formula, space group, case, theory, remark, result, observed
TiGeO4, Cmmm, using the SiGeO4 cell parameters, DFT-PBEsol, without LO-TO splitting, highest phonon wavenumber at q = 0 (without LO–TO splitting) 988 cm^-1, -
Hf2CS MAX phase, P63/mmc, -, rSCAN, doubtful: it includes the strain energy of another functional's geometry, formation energy per atom -1.56 eV/atom, -
Li2VNbO6, R-3, -, SevenNet-0 (machine-learned potential), -, arithmetic mean of the Voigt and Reuss shear moduli 71.75 GPa; E_Hill 180.8 GPa; C11 232.8 GPa; C12 71.38 GPa; C13 81.47 GPa; C33 198.3 GPa, -
FeYAsS, P4/nmm, NM calculation, WC, -, calculated energy gap 0.00 eV, -
AuCu5Cl6, R3, -, DFT (LDA), doubtful: it relaxed to a cell whose proportions differ from the given one's by over 8%, electron band mass 0.39 m_e, -
SbB3N4, Imm2, -, GFN1-xTB (tight binding), -, average DOS within approximately ±0.2 eV of the Fermi level 0.314 states/eV per atom, -
rock salt SnS, Fm-3m, -, DFT (LDA), -, arithmetic mean of the Voigt and Reuss shear moduli 34.31 GPa; E_Hill 87.83 GPa; C11 167.3 GPa; C12 16.14 GPa; C44 18.93 GPa; isotropic Poisson ratio (VRH) 0.280, "SnS (Pnma): shear modulus = 23.1 GPa (at room temperature, from the speeds of sound, on a sintered polycrystal), Young's modulus = 39.6 GPa (ultrasonic pulse echo), Poisson's ratio = 0.37 (ultrasonic pulse echo)"
Zr3TiZnAl3, Pm, -, PW91, -, calculated energy gap 0.00 eV, -
BaLaMn2O6, P4/mmm, ferromagnetic order, revTPSS, -, net magnetic moment μ 0.70 μB per atom, "BaLaMn2O6 (A-site ordered perovskite, tetragonal, P4/mmm): saturation moment per atom = 0.6 μB (in 5 T field, magnetization)"
TiSn3S8, R-3m, -, DFT-PBEsol, -, calculated smallest valence-to-conduction band gap at the same k-point 0.470 eV, -
Zr3O, R32, -, DFT-PBE, -, average DOS within approximately ±0.4 eV of the Fermi level 0.652 states/eV per atom; total-energy difference E − E_R-3c 0.27 meV per atom, -
cubic GaN, -, -2.4% (110) biaxial strain, PW91, -, softest optical mode frequency at q = 0 (negative if unstable) 578.0 cm^-1, -
Ti4Al2CN, P-3m1, -, DFT-PBEsol, -, formation energy per atom -1.03 eV/atom, -
BaHfS3, P3m1, -, MACE-MPA-0 (machine-learned potential), -, formation energy per atom -1.51 eV/atom, -
Li2FeO3, Cmc21, +2% (100) biaxial strain, DFT-r2SCAN, -, calculated energy gap 0.83 eV, -
Bi2Se, P-3m1, +1% (0001) biaxial strain, DFT (LDA), -, average DOS within approximately ±0.4 eV of the Fermi level 0.555 states/eV per atom, -
Sr2RuSnO6, I4/m, at 10 GPa, HSEsol, -, largest local spin magnetic moment μ_spin 1.162 μ_B, -
TaNbP2, Imm2, -, PET-OMat-S+D3(BJ) (machine-learned potential), -, softest optical mode frequency at q = 0 (negative if unstable) 162.6 cm^-1, -
BaSr2Ti3O9, P-3m1, +2% (11-20) biaxial strain, SevenNet-0 (machine-learned potential), -, elastic strain energy 9.885 meV per atom; half-trace of the in-plane stress tensor (compression negative) 6.154 GPa, -
YInSc5N7, Cm, -, DFT-PBEsol, -, a 10.67 Å; b-axis lattice constant 3.224 Å; cell parameter along the c axis 9.661 Å; density 5.292 g/cm3; average nearest-neighbor distance 2.225 Å; lattice parameter β (conventional cell) 96.00 °, -
AgBiO2, R-3m, -, DFT-PBE, -, softest optical mode frequency at q = 0 (negative if unstable) 36.11 cm^-1, -
CrNiSe2, P-3m1, -, DFT-PBEsol, -, a 3.594 Å; cell parameter along the c axis 5.546 Å; density 7.190 g/cm3; average nearest-neighbor distance 2.486 Å; min. Se–1NN distance 2.475 Å; maximum first-shell bond length around selenium 2.516 Å, -
Na2PrTe2F, Cmmm, -, DFT-PBE, -, density 4.012 g/cm3; average nearest-neighbor distance 2.820 Å; a 8.377 Å; b-axis lattice constant 9.722 Å; cell parameter along the c axis 4.686 Å; mean Pr-site bond distance (CN = 2) 2.343 Å, -
TiSiO4, C2, +0.5% (100) biaxial strain, rigid-ion Morse (force field), -, average volume per atom 18.4 Å³ per atom, -